Computed values

Fe3 Pd1 Sb8 (P2/m)
functional: DFT (r2SCAN)
remark: the magnetic order is undecided
net magnetization: 0.00 μB/atom

Nb2 Ta1 W2 (I4/mmm), (110) slab
functional: DFT (r2SCAN)
remark: on (110), nearest to Ta
E$_{a}$(H$_{2}$(g) dissociative adsorption, r2SCAN): 0.01 eV

Mg2 N8 Si5 (Cc)
functional: evGW0 from r²SCAN
lowest direct quasiparticle bandgap at the evGW₀ level: 5.72 eV

ZrNiAl-type ScRuSi, (10$\bar{1}$0) slab
functional: DFT (r2SCAN)
E$_{surf}$: 2.32 J/m^2

Ba1 O7 Si2 Zn2 (Cmcm)
functional: r²SCAN, of the electrons alone, at long wavelengths
optical anisotropy Δn: 0.047
index of refraction: 1.698

N4 W1 Zn3 (Pmn2$_{1}$)
functional: hybrid DFT (HSE06)
calculated electronic band gap: 3.83 eV
experimental value: band gap 4.0 eV (powder, diffuse reflectance)

Ti2GeC MAX phase (P63/mmc)
functional: r²SCAN+rVV10
V/N: 13.2 Å³/atom

Sr2GaSnN (P21/m), (10-1) surface
functional: DFT (r2SCAN)
WF: 3.27 eV

C3 Hf4 Pd1 (P6$_{3}$/mmc)
functional: DFT (r2SCAN)
rigidity modulus: 110 GPa
Young modulus: 279 GPa

As1 Au1 Sb2 (P4mm)
functional: DFT (r2SCAN)
V/N: 23.7 Å³/atom

Bi16 O40 S7 Ti1 (P1)
functional: hybrid DFT (HSE06)
net magnetization: 0.00 μB/atom

H2 N1 V8 (C2/m)
functional: DFT (r2SCAN)
heat of formation: -0.38 eV/atom

Dy5 S5 Si1 (C2/m)
functional: DFT (r2SCAN)
V/N: 23.7 Å³/atom

Cu1 Fe1 O3 S1 Sr2 (P4/nmm)
functional: hybrid DFT (HSE06)
calculated electronic band gap: 2.45 eV

Ca1 Ge1 Mg1 (Pnma)
functional: DFT (r2SCAN)
crystal density: 3.28 g/cc
energy relative to competing phases: -93 meV per atom
cohesive energy E$_{c}$: 3.22 eV/atom

HfCuSi2 (P4/nmm), (113) surface
functional: r²SCAN+rVV10
WF: 4.19 eV

Cs3AgSe2 (R-3c), neutral Ag vacancy
functional: r²SCAN+rVV10
total magnetic moment change ΔM upon vacancy formation: 1 Bohr magnetons

Ru3 Si2 W1 (P2$_{1}$/m)
functional: DFT (r2SCAN)
bulk modulus B$_{0}$: 274 GPa

Ge1 N4 Si1 Zn2 (P2$_{1}$)
functional: DD-r²SCANH with spin-orbit coupling
energy by which the lowest direct gap exceeds the band gap with the DD-r2SCANH functional: 0.00 eV

N2 Ti3 (R$\bar{3}$c)
functional: DFT (r2SCAN)
rigidity modulus: 143 GPa
Young modulus: 358 GPa

As1 Ca1 Co1 H1 (P4/nmm)
functional: DFT (r2SCAN)
rigidity modulus: 50 GPa
Young modulus: 121 GPa

Ge1 Lu1 Pt2 (Pnma)
functional: DFT (r2SCAN)
crystal density: 15.01 g/cc
energy relative to competing phases: 10 meV per atom
cohesive energy E$_{c}$: 5.96 eV/atom
total DOS at the Fermi energy: 0.32 per eV per atom

Au2 Mn1 (I4/mmm)
functional: DFT (r2SCAN)
average energy of a set of vacancies: 1.03 eV

Na1 Nd1 O2 (I4$_{1}$/amd)
functional: DFT (r2SCAN)
bulk modulus B$_{0}$: 93 GPa